Within PET-OMAD-S (machine-learned potential), tetragonal SrPd2Si2 [I4/mmm] is found to have a formation energy from the elements of -0.80 eV/atom. Within SOGGA, orthorhombic Ni4AuCuSn2 [Amm2] is found to have a formation energy from the elements of -0.18 eV/atom. Within PBEsol, tetragonal TiPtO4 [I41md] is found to have a θ_D from the mean sound velocity of 484.5 K. Within PBEsol+DMFT, tetragonal AlNi3Pt4 [I4/mmm] is found to have a largest lasting magnetic moment of any d shell in the paramagnetic regime of 0.373 μ_B, a maximum equal-time d-shell moment of 1.065 μ_B and a quasiparticle mass enhancement of 1.733. Within SevenNet-l3i5+D3(BJ) (machine-learned potential), triclinic NbS2F2 [P-1] (remark: without LO-TO splitting) is found to have an ω_max(Γ) of 517 cm^-1. Mg3CdTe4 [P-43m] (-1.5% uniaxial strain along [111]) was studied in OFR2, where its strain energy equals 1.236 meV per atom and its applied uniaxial stress (σ > 0 for tension) equals -0.737 GPa. Within r²SCAN+D3(BJ), tetragonal AgZn2AlSe4 [I-42m] is found to have a low-frequency dielectric constant of 9.0. trigonal ordered Hf0.5Ti1.5GaN [P3m1] was studied in r²SCAN, where its mean density of states in a window of roughly ±0.2 eV centred on E_F equals 0.374 states/eV per atom. orthorhombic ZrNb3C4 [Pmmm] was studied in PBEsol, where its cell parameter a equals 3.176 Å, its unit cell dimension b equals 4.505 Å, its c equals 6.371 Å, its D_calc equals 7.615 g/cm3 and its mean NN distance equals 2.232 Å. Ti2AgAl3 [P3m1] was studied in HSE06 (remark: without LO-TO splitting), where its ω_max(Γ) equals 335 cm^-1. Within r²SCAN+D3(BJ)-ATM, tetragonal lanthanum tantalate [I41/a] (P = 1.5 GPa) is found to have a low-frequency dielectric constant of 16.4. Experimentally, LaTaO4 (monoclinic P21/c) at ambient pressure has a static permittivity of 21.2 (ceramic, 300 K, infrared reflectivity fit). Within MACE-MPA-0 (machine-learned potential), tetragonal CoGa2 [P4/mmm] is found to have a bulk modulus B_0 of 125 GPa. Within DD-RSH-CAM, CdI2-type germanium(IV) sulfide is found to have a calculated smallest direct gap of 2.204 eV. Within r²SCAN, monoclinic Cs2SrGe2Se2S2 [C2/m] is found to have a frequency of the lowest Γ-point optical mode (negative values denote imaginary frequencies) of 31.88 cm^-1. Cs2O8IBr [I-4m2] was studied in PBEsol, where its formation energy from the elements equals -0.64 eV/atom. Within PET-OMat-S+D3(BJ) (machine-learned potential), AlPSiS [P3m1] is found to have an atomic volume of 20.3 A^3/atom.